compound	space group	case	method	volume [Å3/atom]	expt.
monoclinic FeLi2O4Ti	Cm	-	r2SCAN	9	-
hexagonal GaO3Sc	P63cm	-	PBE0	11	-
rhombohedral CaCrF6	R-3	-	r2SCAN+U	14	volume 14.54 Å³/atom (diffraction)
La2Rh3Ga	R-3m	-	r2SCAN	19	-
orthorhombic LaRuSi2	Cmcm	spin-unpolarized	r2SCAN	19	-
Li4Ti9O20	I41/a	-	r2SCAN+U	11	-
2H-MoSe2	P63/mmc	-	rev-vdW-DF2	21	-
tetragonal NdTh8	I4/mmm	-	r2SCAN	32	-
CaBeO2	I-42d	-	r2SCAN	10	-
monoclinic C2FeLi2O6	P21/c	-	r2SCAN	13	-
orthorhombic BiIIn2Se4	Pnma	-	r2SCAN+rVV10	30	-
2H-NbS2	P63/mmc	-	r2SCAN	21	-